With DFT-r2SCAN, we obtain for Ti3Nb2Si3 (P63/mcm) a formation energy per atom of -0.72 eV per atom.

Calculations on BaO3Ti (Cmcm) with r2SCAN+rVV10 yield a formation energy per atom of -3.39 eV per atom. As measured, BaO3Ti (P4mm) has a formation enthalpy of -397.6 kcal/mol (298 K).

With DFT-r2SCAN, we obtain for ScFeSi (Pnma) (no spin) a formation energy per atom of -0.51 eV per atom.

Calculations on GeRuSe (Pbca) with r2SCAN+rVV10 yield a formation energy per atom of -0.24 eV per atom.

With DFT-r2SCAN, we obtain for F7ScZr (P1) a formation energy per atom of -4.11 eV per atom.

Calculations on BaO5Ra2Zr (P4mm) with DFT-r2SCAN yield a formation energy per atom of -3.14 eV per atom.

Calculations on LiPt3P (P-62m) with DFT-r2SCAN yield a formation energy per atom of -0.58 eV per atom.

With r2SCAN+rVV10, we obtain for CaI3Tl (Pnma) a formation energy per atom of -1.40 eV per atom.

With r2SCAN+rVV10, we obtain for GaRhSr (I4/mmm) a formation energy per atom of -0.58 eV per atom.

With DFT-r2SCAN, we obtain for Nb3NiSi3 (C2/m) a formation energy per atom of -0.70 eV per atom.

With DFT-r2SCAN, we obtain for AcRhSi (P213) a formation energy per atom of -1.02 eV per atom.

Calculations on NaBa2VO5 (Pnma) with DFT-r2SCAN yield a formation energy per atom of -2.81 eV per atom.

Calculations on BaInGeH (P3m1) with r2SCAN+rVV10 yield a formation energy per atom of -0.59 eV per atom.

Calculations on AuGeTb (P63mc) with DFT-r2SCAN yield a formation energy per atom of -0.94 eV per atom.

Calculations on calcite (CCaO3) with DFT-r2SCAN yield a formation energy per atom of -2.43 eV per atom. Experimentally, CCaO3 (R-3c) has a formation enthalpy of -1207 kJ/mol, or -2.502 eV/atom (marble (calcite), 298 K).

With r2SCAN+rVV10, we obtain for RbTl3O2F4 (Pmc21) a formation energy per atom of -1.79 eV per atom.

Calculations on S7Sb2Zr2 (C2/m) with r2SCAN+rVV10 yield a formation energy per atom of -1.07 eV per atom.

With DFT-r2SCAN, we obtain for CsH2Li (Cmce) a formation energy per atom of -0.37 eV per atom.

Calculations on F3InSn (P212121) with DFT-r2SCAN yield a formation energy per atom of -2.17 eV per atom.

With DFT-r2SCAN, we obtain for breithauptite (NiSb) (P63/mmc) a formation energy per atom of -0.26 eV per atom. Measurements on it find a formation enthalpy of -66.2 kJ/mol (γ).

Calculations on AgI2Tl (I4/mcm) with r2SCAN+rVV10 yield a formation energy per atom of -0.51 eV per atom.

With r2SCAN+rVV10, we obtain for B2 ZrPd (Pm-3m) a formation energy per atom of -0.57 eV per atom. In the lab, ZrPd (Cm) shows a formation enthalpy of -122.6 kJ/mol (high-temperature mixing calorimetry at 1400 K).

With DFT-r2SCAN, we obtain for Ni2Sb (Pnma) a formation energy per atom of -0.02 eV per atom.

With DFT-r2SCAN, we obtain for Dy2MgPd2 (P4/mbm) a formation energy per atom of -0.81 eV per atom.